- triclinic BeSbHBO₄(OH) (P1, triclinic): HSE06 hybrid DFT calculated lowest direct bandgap 5.30 eV
- orthorhombic LiInS₂ (Pna2₁, orthorhombic): r2SCAN meta-GGA calculated lowest direct bandgap 2.76 eV; vs experiment: band gap = 3.6 eV
- rhombohedral Li₂CoAlO₄ (R3̄m, rhombohedral): r2SCAN+U calculated lowest direct bandgap 3.16 eV
- orthorhombic Cs₂CN₂HCl (Pnma, orthorhombic): HSE06 hybrid DFT calculated lowest direct bandgap 5.13 eV
- BaPb2Cl6 (P321): HSE06 hybrid DFT calculated lowest direct bandgap 4.30 eV
- orthorhombic Bi₂S₂IBr (Pmc2₁, orthorhombic): HSE06 hybrid DFT calculated lowest direct bandgap 2.52 eV
- rhombohedral Hg₂Zn₂(SO₄)₃ (R3̄c, rhombohedral): HSE06 hybrid DFT calculated lowest direct bandgap 5.19 eV
- CHAsO (Pmn21): HSE06 hybrid DFT calculated lowest direct bandgap 3.80 eV
- CaSnO3 (R-3): HSE06 hybrid DFT calculated lowest direct bandgap 5.13 eV, mass density 5.15 g/cm³, energy relative to the most stable decomposition products -10 meV/atom; vs experiment: CaSnO3 (perovskite type, Pnma): density = 5.572 g/cm³ (X-ray cell volume)
- monoclinic Cs₂SnICl₃ (Cm, monoclinic): r2SCAN+rVV10 calculated lowest direct bandgap 1.90 eV
- monoclinic NbSe₂IBr (Cm, monoclinic): HSE06 hybrid DFT calculated lowest direct bandgap 1.87 eV
- monoclinic Al₂GeSiS₂ (P2₁/m, monoclinic): HSE06 hybrid DFT calculated lowest direct bandgap 1.19 eV, mass density 2.59 g/cm³, energy relative to the most stable decomposition products 53 meV/atom
- Be(OH)F (R3): HSE06 hybrid DFT calculated lowest direct bandgap 8.24 eV
- anhydrite (CaSO₄): HSE06 hybrid DFT calculated lowest direct bandgap 8.60 eV
- Tl4(BO3)Cl (Amm2): HSE06 hybrid DFT calculated lowest direct bandgap 2.40 eV
- tetradymite (Bi₂Te₂S): HSE06 hybrid DFT calculated lowest direct bandgap 1.00 eV; vs experiment: band gap = 0.22 eV (polycrystal, from the Seebeck coefficient against temperature)